HSE03 gives In3Al5As8 (Amm2, #38) a calculated band gap of 1.83 eV.
r2SCAN meta-GGA gives a (110)-oriented surface of fcc scandium dihydride (film 10.0 angstroms in thickness) a surface energy of 1.34 J/m².
WC predicts that a (0001)-oriented surface of Li3Ga2 (R-3m, #166) (film 13.8 angstroms in thickness) has a density of states within about 0.2 eV of the Fermi level of 0.387 states/eV per atom.
rVV10 gives the neutral selenium vacancy (V_Se) in NbWSe2Te2 (P-6m2, #187) (24-site supercell) a mean outward shift of the defect site's first shell of neighbours of -0.049 Å and a largest shift of a host atom of 0.059 Å.
PET-OMat-S (machine-learned potential) gives IrPtSi2 (Pmn21, #31) a bulk modulus of 202 GPa.
DFT-LDA gives a (11-20)-oriented surface of Rb2PdC2 (P-3m1, #164) (film 10.7 angstroms in thickness) an ionization potential of 2.65 eV.
PET-OMAD-S (machine-learned potential) predicts that Rh2SbSe8 (P-1, #2) has an elastic Debye temperature of 255.0 K.
DFT (PBE) gives boron at the carbon position (B_C) (next to 4 Hf and 2 Ta) in HfTa2C3 (I4/mmm, #139) (1/15 substitution) (remark: doubtful: it includes the strain energy of another functional's geometry) a substitution energy of 0.76 eV.
DFT (PBEsol) gives K4Mg4SbAs3 (I4mm, #107) a shear modulus (Hill average) of 17.74 GPa, a Young's modulus (Hill average) of 43.67 GPa, a highest zone-centre vibration of the computed cell of 307.8 cm⁻¹, an energy of mixing from KMgAs and KMgSb in the P4/nmm structure of 8.441 meV/atom, a Poisson's ratio (Hill average) of 0.231 and a longitudinal speed of sound in a polycrystal of 4.115 km/s.
DFT (PBEsol) gives a sheet of SiGe5P6 an electron affinity of 4.07 eV.
DFT (PBEsol) gives a neutral Ru vacancy in RuNbO4 (Cmmm) (24-atom cell) a density of states within about 0.4 eV of the Fermi level of 0.573 states/eV per atom.
rev-vdW-DF2 predicts that NbRu3Al2 (Cmmm) has a density of states within about 0.4 eV of the Fermi level of 0.385 states/eV per atom.
RPBE gives a (010)-oriented surface of InGa2Al2As5 (Imm2, #44) (film 4.0 angstroms in thickness) an electron affinity of 3.39 eV.
SevenNet-l3i5 (machine-learned potential) predicts that K2RbTi3P3Br6 (P-62m, #189) has a shear modulus (Hill average) of 10.18 GPa, a Young's modulus (Hill average) of 27.93 GPa, a highest zone-centre vibration of the computed cell of 309.2 cm⁻¹, an energy of mixing from RbTiPBr2 and KTiPBr2 in the P-6m2 structure of 0.906 meV/atom and a Poisson's ratio (Hill average) of 0.372.
DFT (PBE) predicts that a (100)-oriented surface of Ga2S2Te (I41md, #109) (film 14.5 angstroms in thickness) has a surface energy of 0.41 J/m².
PBEsol+D3(BJ) gives a (11-20)-oriented surface of alpha-lithium aluminum oxide (film 8.5 angstroms in thickness) (remark: doubtful: it includes the strain energy of another functional's geometry) a surface energy of 2.89 J/m².
DFT (PBE) gives Sc5Ga3O12 (R3) a volume of 11.2 Å³ per atom.
PET-OMat-S (machine-learned potential) gives the neutral selenium vacancy (V_Se) in a sheet of Ga2SeS (36-atom cell, μi = μi(pure element)) a defect formation energy of 2.34 eV.
DFT (PBEsol) predicts that cubic cesium tin trichloride (Pm-3m, #221) has a volume of 33.5 Å³ per atom. Experiment gives it a volume of 33.35 Å³/atom (diffraction).
PET-OMat-S (machine-learned potential) gives chromium tantalate (Cmmm, #65) a bulk modulus of 205 GPa. Measurements on CrTaO4 (alloy, P42/mnm) find a bulk modulus of 181 GPa.
PBE+D3(BJ) gives neutral antisite molybdenum on the vanadium sublattice (Mo_V) in MoVSTe3 (P3m1, #156) (24-site supercell) a mean outward shift of the defect site's first shell of neighbours of 0.039 Å and a largest shift of a host atom of 0.039 Å.
DFT (PBE) predicts that Ga substituting for In in In2GeSiO7 (Cm) (1 in 8) has a calculated widest gap near the Fermi level of 2.287 eV and a calculated gap between filled and empty levels of 2.287 eV.
PET-MAD-S 1.6 (machine-learned potential) predicts that a sheet of Hf2ZrTiS8 (P2/m) (1 layer) (remark: doubtful: it includes the strain energy of another functional's geometry) has an energy of formation of -1.73 eV per atom.
r2SCAN meta-GGA predicts that Sc2GeSiO7 (Cm, #8) has a volume of 12.0 Å³ per atom.
DFT (PBEsol) predicts that a (110)-oriented surface of rutile tungsten dioxide (P42/mnm, #136) (film 14.0 angstroms in thickness) has a work function of 5.20 eV. As measured, WO2 (P21/c) has a work function of 4.95 eV.
DFT (PBEsol) gives the (111) surface of L12 ScPd3 (Pm-3m) (9.1 Å film) a surface energy of 1.77 J/m².
rSCAN gives CaCd3Ge (P4/nmm, #129) a density of states within about 0.4 eV of the Fermi level of 0.379 states/eV per atom.
r2SCAN meta-GGA predicts that KNa2TaNb2O9 (Pm, #6) has a mean distance from K to its 12 nearest neighbours of 2.832 Å and a mean distance from Na to its 12 nearest neighbours of 2.814 Å.
DFT (PBE) predicts that indium at the cadmium position (In_Cd) (next to 1 S and 3 Te) in Cd2Zn3S3Te2 (R3m, #160) (In doping level: 16.7%) has a calculated gap between filled and empty levels of 0.000 eV.
PET-OMat-S (machine-learned potential) predicts that Fe3Co2Ni (P4/mmm) (remark: without LO-TO splitting) has a top optical phonon of 247 cm⁻¹.
DFT-LDA gives a freestanding sheet of bismuth telluroiodide (P3m1, #156) (1-layer-thick film) (remark: doubtful) an electron affinity of 4.15 eV.
PBE+D4 predicts that aluminum at the zinc position (Al_Zn) (site 2 of 8) in Zn8S7Se (Pm, #6) (Al doping level: 12.5%) has a calculated widest gap near the Fermi level of 1.659 eV and a calculated gap between filled and empty levels of 0.000 eV.